First-principles data

With PBE, we obtain for tetragonal Sn4S2SeTe [I-4m2, no. 119] a mean atomic volume of 28 Å³/atom.

With revPBE, we obtain for tetragonal NiPd2Zn [P4/mmm, no. 123] a mean atomic volume of 14 Å³/atom.

Calculations on NiAs-type BaO [P63/mmc] (-1.6% uniaxial strain along [1-100]) with SevenNet-l3i5+D3(BJ) (machine-learned potential) yield a mean atomic volume of 21 Å³/atom.

With LDA, we obtain for rutile VO2 [P4_2/mnm, no. 136] a mean atomic volume of 9 Å³/atom. In experiments on it, the volume is 9.77 Å³/atom (diffraction).

Calculations on trigonal HgZnTe2 [P3m1, no. 156] (+1.5% uniaxial strain along [0001]) with Stillinger-Weber (force field) yield a mean atomic volume of 31 Å³/atom.

With PBE+D3, we obtain for monoclinic Ga2InAs2Sb [Cm, no. 8] a mean atomic volume of 27 Å³/atom.

Calculations on rhombohedral PdAu2In3 [R3m, no. 160] (at 4 GPa) with r2SCAN yield a mean atomic volume of 21 Å³/atom.

With PBEsol, we obtain for tetragonal HfTiN2 [P4/mmm, no. 123] (at 2 GPa) a mean atomic volume of 10 Å³/atom.

With MACE-MPA-0 (machine-learned potential), we obtain for rhombohedral PbLa2TiO6 [R-3, no. 148] a mean atomic volume of 15 Å³/atom.

With PBEsol, we obtain for Hg2SSe [Cm] (+0.8% biaxial strain in the (010) plane) a mean atomic volume of 27 Å³/atom.

Calculations on tetragonal KSbHf2O6 [I-42m, no. 121] with PBEsol yield a mean atomic volume of 13 Å³/atom.

Calculations on monoclinic IrNi3Si4 [Pm, no. 6] (+0.75% biaxial strain in the (010) plane) with SevenNet-0 (machine-learned potential) yield a mean atomic volume of 13 Å³/atom.

With MACE-MPA-0 (machine-learned potential), we obtain for orthorhombic Ga2Al3P5 [Imm2, no. 44] a mean atomic volume of 21 Å³/atom.

Calculations on tetragonal HfTiC2 [P4/mmm, no. 123] with MACE-MPA-0 (machine-learned potential) yield a mean atomic volume of 12 Å³/atom.

Calculations on reidite-type HfSiO4 with PBEsol yield a mean atomic volume of 10 Å³/atom. Measurements on HfSiO4 (I41/amd) find a volume of 10.73 Å³/atom (diffraction).

With MACE-MPA-0 (machine-learned potential), we obtain for orthorhombic Sn3Ge5C2 [Imm2, no. 44] a mean atomic volume of 21 Å³/atom.

With MACE-MPA-0 (machine-learned potential), we obtain for tetragonal K3NbO8 [I-42m, no. 121] a mean atomic volume of 16 Å³/atom.

Calculations on tetragonal Lu2VCrO6 [P4/mmm, no. 123] with SevenNet-0 (machine-learned potential) yield a mean atomic volume of 11 Å³/atom.

With r2SCAN+D3(BJ), we obtain for tetragonal BiF5 [I4/m, no. 87] a mean atomic volume of 14 Å³/atom. As measured, it has a volume of 15.26 Å³/atom (diffraction).

Calculations on rhombohedral K4ZnBiAs [R3m, no. 160] (-0.5% biaxial strain in the (10-10) plane) with r2SCAN yield a mean atomic volume of 40 Å³/atom.

Calculations on wadsleyite (Mg2SiO4) [Imma] (-1% uniaxial strain along [001]) with PET-OMAD-S (machine-learned potential) yield a mean atomic volume of 10 Å³/atom. In experiments on unstrained Mg2SiO4 (Imma), the volume is 9.63 Å³/atom (diffraction).

With LDA, we obtain for RbO4Cl [F-43m] a mean atomic volume of 16 Å³/atom. Experiment gives it a volume of 18.65 Å³/atom (diffraction).

Calculations on cubic KBaSnNbO6 [F-43m, no. 216] with r2SCAN yield a mean atomic volume of 13 Å³/atom.

With PBE, we obtain for W3CoB3 [Cmcm] a mean atomic volume of 10 Å³/atom. As measured, it has a volume of 10.24 Å³/atom (diffraction).

With vdW-DF, we obtain for cubic PdCuNiSn [F-43m, no. 216] (at 5 GPa) a mean atomic volume of 15 Å³/atom.

With LDA, we obtain for trigonal GeSi3O8 [P3m1, no. 156] a mean atomic volume of 17 Å³/atom.

Calculations on hexagonal AlBN2 [P-62m, no. 189] with LDA yield a mean atomic volume of 11 Å³/atom.

Calculations on tetragonal LaNbSe4 [P-4m2, no. 115] with PBEsol yield a mean atomic volume of 25 Å³/atom.

With PW91, we obtain for rhombohedral In2Ga3As5 [R3m, no. 160] (+2% biaxial strain in the (0001) plane) a mean atomic volume of 27 Å³/atom.

Calculations on BaMnSb2 [I4/mmm] (+3% biaxial strain in the (001) plane) with MACE-MPA-0 (machine-learned potential) yield a mean atomic volume of 32 Å³/atom. When unstrained BaMnSb2 (I4/mmm) is measured, the volume is 31.22 Å³/atom (diffraction).

With PBE+D3(BJ), we obtain for In4S3Se3 [P2/m] a mean atomic volume of 24 Å³/atom.

Calculations on Pb4Sb2S5Te2 [R-3m] with vdW-DF-cx yield a mean atomic volume of 28 Å³/atom.